GGA-PBE predicts that monoclinic AuCu$_7$O$_4$ (P2/m) has a calculated band gap of 0.29 eV.
BLYP predicts that trigonal Mg$_3$SeTe$_2$ (P3m1) (+1% biaxial strain in the (0001) plane) has a calculated band gap of 1.81 eV.
r2SCANh predicts that tetragonal ordered SrHf$_{0.5}$Zr$_{0.5}$O$_3$ (P4/m) (on the lattice of Sr2HfTiO6) has a calculated band gap of 4.98 eV.
LDA predicts that cubic CsKMoF$_6$ (F$\bar{4}$3m) has a calculated band gap of 0.00 eV.
HSEsol gives Ge2SbAlS5 (P3m1) (at 1 GPa) a calculated band gap of 0.53 eV.
GGA-PBEsol gives Al5P2As3 (R3m) a calculated band gap of 1.19 eV.
PBE+U gives a 2D sheet of MnBiSbTe$_4$ a calculated band gap of 0.72 eV.
GGA-PBE gives monoclinic RuPt$_3$GeSi$_3$ (Pm) a calculated band gap of 0.00 eV.
GGA-PBEsol predicts that tetragonal TiNbRu$_4$Al$_2$ (P4/mmm) (+2% biaxial strain in the (001) plane) has a calculated band gap of 0.00 eV.
r²SCAN predicts that a 2D sheet of ordered SnS$_{1.25}$Se$_{0.75}$ (+2.4% biaxial strain in its plane) has a calculated band gap of 1.37 eV.
GW (G0W0 from PBE) gives tetragonal In$_2$AlN$_3$ (I$\bar{4}$m2) a calculated band gap of 0.94 eV.
WC gives rhombohedral TaNbV$_3$Mn (R3m) (+2% biaxial strain in the (0001) plane, other dimensions held) a calculated band gap of 0.00 eV.
PBE+D3(BJ) predicts that orthorhombic CdBe$_4$STe$_4$ (Imm2) has a calculated band gap of 2.15 eV.
B3LYP gives CsZnCl3 (R-3m) a calculated band gap of 4.88 eV.
LAK gives trigonal NbMoN$_2$ (P$\bar{3}$m1) a calculated band gap of 0.00 eV.
HSE06@PBE predicts that layered hexagonal AlN has a calculated band gap of 4.51 eV. As measured, AlN (adamantine, P63mc) has a band gap of 6.2 eV (300 K).
GGA-PBE gives orthorhombic CuScS$_2$ (Pmn2$_1$) (on the lattice of CuGaS2) a calculated band gap of 0.81 eV. Measurements on unstrained CuScS2 (P3m1) find a band gap of 2.05 eV (powder, diffuse reflection spectroscopy).
GGA-PBE predicts that tetragonal Li$_3$Ag (I4/mmm) has a calculated band gap of 0.00 eV.
HSE06@PBE gives tetragonal ordered ZrGe$_{0.5}$Si$_{0.5}$O$_4$ (I$\bar{4}$) a calculated band gap of 6.03 eV.
mBJ predicts that rhombohedral K$_2$CdSe$_2$O$_6$ (R$\bar{3}$m) (+1% biaxial strain in the (0001) plane, other dimensions held) has a calculated band gap of 5.37 eV. Experimentally, unstrained K2CdSe2O6 (R-3m) has a band gap of 4.77 eV (powder, UV-vis diffuse reflectance).
HSE06@PBE gives orthorhombic ordered Hf$_{0.25}$Zr$_{0.75}$O$_2$ (Amm2) (+0.5% biaxial strain in the (010) plane) a calculated band gap of 6.17 eV.
GGA-PBE predicts that orthorhombic ordered Cd$_{0.5}$Hg$_{0.5}$S (Pmm2) (-1% biaxial strain in the (100) plane) has a calculated band gap of 0.18 eV.
GGA-PBEsol gives Cd3SeTe2 (P3m1) (P3m1 order with 33% unlike pairs) a calculated band gap of 0.24 eV.
LDA predicts that hexagonal MnVC$_2$ (P$\bar{6}$m2) (-1% uniaxial strain along [0001]) has a calculated band gap of 0.00 eV.